DFT results

rhombohedral VTlF$_2$ (#166) was studied in PBEsol, where its second-order elastic constant C$_{44}$ equals -0.07 GPa and its largest atomic spin magnetic moment equals 2.355 μ_B. Hf3Zr2C2N3 (I4mm) was studied in SevenNet-0 (machine-learned potential), where its second-order elastic constant C$_{44}$ equals 94.51 GPa, its Hill-averaged Poisson ratio equals 0.289, its polycrystalline longitudinal sound velocity equals 6.157 km s⁻¹, its polycrystalline transverse sound velocity equals 3.353 km s⁻¹ and its Debye temperature (elastic) equals 482.6 K. tetragonal CdZnGe$_2$As$_4$ (#82) was studied in PET-MAD-S 1.6+D3(BJ) (machine-learned potential), where its second-order elastic constant C$_{44}$ equals 43.40 GPa, its Hill-averaged Poisson ratio equals 0.287, its polycrystalline longitudinal sound velocity equals 4.446 km s⁻¹, its polycrystalline transverse sound velocity equals 2.431 km s⁻¹ and its Debye temperature (elastic) equals 281.7 K. tetragonal CsHBr$_2$ (#140) was studied in vdW-DF3-opt2, where its second-order elastic constant C$_{44}$ equals 4.01 GPa, its maximum zone-centre phonon frequency ω$_{max}$ of the modelled cell equals 906.3 cm^-1, its Hill-averaged Poisson ratio equals 0.337, its polycrystalline longitudinal sound velocity equals 2.278 km s⁻¹, its polycrystalline transverse sound velocity equals 1.130 km s⁻¹ and its Debye temperature (elastic) equals 117.3 K. MgCuZn2Se4 (I-42m) was studied in PET-OMat-S (machine-learned potential), where its second-order elastic constant C$_{44}$ equals 21.88 GPa, its Hill-averaged Poisson ratio equals 0.369, its polycrystalline longitudinal sound velocity equals 3.979 km s⁻¹, its polycrystalline transverse sound velocity equals 1.815 km s⁻¹ and its Debye temperature (elastic) equals 212.0 K. rhombohedral Cr$_2$TaNbC$_4$ (#166) was studied in SevenNet-0 (machine-learned potential), where its second-order elastic constant C$_{44}$ equals 108.3 GPa, its Hill-averaged Poisson ratio equals 0.328, its polycrystalline longitudinal sound velocity equals 6.416 km s⁻¹, its polycrystalline transverse sound velocity equals 3.245 km s⁻¹ and its Debye temperature (elastic) equals 501.8 K. Within PBEsol, tetragonal Ti$_3$Au$_5$ (#123) is found to have a second-order elastic constant C$_{44}$ of 73.47 GPa and a largest atomic spin magnetic moment of 0.323 μ_B. Within PET-MAD-S 1.6 (machine-learned potential), Zr8C4N (R-3m) is found to have a second-order elastic constant C$_{44}$ of 80.38 GPa, a maximum zone-centre phonon frequency ω$_{max}$ of the modelled cell of 601.5 cm^-1, a Hill-averaged Poisson ratio of 0.217, a polycrystalline longitudinal sound velocity of 6.391 km s⁻¹, a polycrystalline transverse sound velocity of 3.841 km s⁻¹ and a Debye temperature (elastic) of 501.5 K. trigonal CaY$_2$Te$_3$ (#164) was studied in SevenNet-0 (machine-learned potential), where its second-order elastic constant C$_{44}$ equals 28.07 GPa, its Hill-averaged Poisson ratio equals 0.356, its polycrystalline longitudinal sound velocity equals 3.264 km s⁻¹, its polycrystalline transverse sound velocity equals 1.542 km s⁻¹ and its Debye temperature (elastic) equals 165.0 K. Within SevenNet-l3i5 (machine-learned potential), tetragonal NbV$_4$Mn$_5$ (#123) is found to have a second-order elastic constant C$_{44}$ of 44.78 GPa, a Hill-averaged Poisson ratio of 0.407, a polycrystalline longitudinal sound velocity of 6.255 km s⁻¹, a polycrystalline transverse sound velocity of 2.478 km s⁻¹ and a Debye temperature (elastic) of 362.7 K. Within SevenNet-0 (machine-learned potential), AuGaS2 (R-3m) is found to have a second-order elastic constant C$_{44}$ of 8.83 GPa and a Hill-averaged Poisson ratio of 0.353. trigonal CoAgAl$_2$ (#164) was studied in EAM (force field) (remark: doubtful: it relaxed to a cell whose proportions differ from the given one's by over 8%), where its second-order elastic constant C$_{44}$ equals 28.54 GPa, its Hill-averaged Poisson ratio equals 0.346, its polycrystalline longitudinal sound velocity equals 5.165 km s⁻¹, its polycrystalline transverse sound velocity equals 2.508 km s⁻¹ and its Debye temperature (elastic) equals 337.2 K. tetragonal Cr$_2$Fe$_5$ (#139) was studied in PET-OMat-S (machine-learned potential), where its second-order elastic constant C$_{44}$ equals 66.84 GPa, its Hill-averaged Poisson ratio equals 0.288, its polycrystalline longitudinal sound velocity equals 5.703 km s⁻¹, its polycrystalline transverse sound velocity equals 3.110 km s⁻¹ and its Debye temperature (elastic) equals 458.6 K. Within MACE-MPA-0 (machine-learned potential), rhombohedral Co$_2$Cu$_5$ (#166) is found to have a second-order elastic constant C$_{44}$ of 45.89 GPa, a Hill-averaged Poisson ratio of 0.324, a polycrystalline longitudinal sound velocity of 4.971 km s⁻¹, a polycrystalline transverse sound velocity of 2.536 km s⁻¹ and a Debye temperature (elastic) of 372.7 K. HfFe5 (F-43m) was studied in PBEsol, where its second-order elastic constant C$_{44}$ equals 103.1 GPa, its largest atomic spin magnetic moment equals 2.821 μ_B, its Hill-averaged Poisson ratio equals 0.289, its polycrystalline longitudinal sound velocity equals 5.558 km s⁻¹, its polycrystalline transverse sound velocity equals 3.026 km s⁻¹ and its Debye temperature (elastic) equals 432.9 K. tetragonal Sc$_5$Au$_4$In (#123) was studied in PET-MAD-S 1.6 (machine-learned potential), where its second-order elastic constant C$_{44}$ equals 47.06 GPa, its Hill-averaged Poisson ratio equals 0.327, its polycrystalline longitudinal sound velocity equals 3.850 km s⁻¹, its polycrystalline transverse sound velocity equals 1.952 km s⁻¹ and its Debye temperature (elastic) equals 239.5 K. delafossite AgInO2 (R-3m) was studied in PBEsol, where its second-order elastic constant C$_{44}$ equals 11.48 GPa and its Hill-averaged Poisson ratio equals 0.382. Within PET-OMat-S (machine-learned potential), rhombohedral Ti$_2$WC$_2$ (#160) is found to have a second-order elastic constant C$_{44}$ of 114.1 GPa and a Hill-averaged Poisson ratio of 0.261. tetragonal Sc$_3$Ir$_2$Ni (#123) was studied in PET-OMat-S (machine-learned potential), where its second-order elastic constant C$_{44}$ equals 67.23 GPa, its Hill-averaged Poisson ratio equals 0.303, its polycrystalline longitudinal sound velocity equals 4.758 km s⁻¹, its polycrystalline transverse sound velocity equals 2.527 km s⁻¹ and its Debye temperature (elastic) equals 329.9 K. rhombohedral MgSc$_4$AgZn$_2$ (#166) was studied in MACE-MPA-0 (machine-learned potential), where its second-order elastic constant C$_{44}$ equals 25.89 GPa, its Hill-averaged Poisson ratio equals 0.284, its polycrystalline longitudinal sound velocity equals 4.765 km s⁻¹, its polycrystalline transverse sound velocity equals 2.618 km s⁻¹ and its Debye temperature (elastic) equals 319.2 K. trigonal PtAuGa$_2$ (#164) was studied in MACE-MPA-0 (machine-learned potential), where its second-order elastic constant C$_{44}$ equals 33.56 GPa and its Hill-averaged Poisson ratio equals 0.398. tetragonal Nb$_2$WMo (#123) was studied in PET-OMat-S (machine-learned potential), where its second-order elastic constant C$_{44}$ equals 41.44 GPa, its Hill-averaged Poisson ratio equals 0.382, its polycrystalline longitudinal sound velocity equals 5.097 km s⁻¹, its polycrystalline transverse sound velocity equals 2.230 km s⁻¹ and its Debye temperature (elastic) equals 291.4 K. Within vdW-DF-cx, AlN (P42/mnm) is found to have a second-order elastic constant C$_{44}$ of 97.09 GPa, a Hill-averaged Poisson ratio of 0.285, an empirically estimated Vickers hardness of 13.55 GPa, a polycrystalline longitudinal sound velocity of 9.840 km s⁻¹, a polycrystalline transverse sound velocity of 5.397 km s⁻¹ and a Debye temperature (elastic) of 804.4 K. When AlN (P63mc) is measured, the Poisson's ratio is 0.238 (ceramic), the Knoop hardness is 12 GPa (295 K), the longitudinal speed of sound is 10400 m/s (single crystal, thickness extensional mode) and the Debye temperature is 1150 K (298 K). When AlN (wurtzite, P63mc) is measured, the transverse speed of sound is 6333 m/s. tetragonal SrZnBiSb (#139) was studied in PET-OMat-S (machine-learned potential), where its second-order elastic constant C$_{44}$ equals 19.43 GPa, its Hill-averaged Poisson ratio equals 0.282, its polycrystalline longitudinal sound velocity equals 3.037 km s⁻¹, its polycrystalline transverse sound velocity equals 1.672 km s⁻¹ and its Debye temperature (elastic) equals 180.2 K.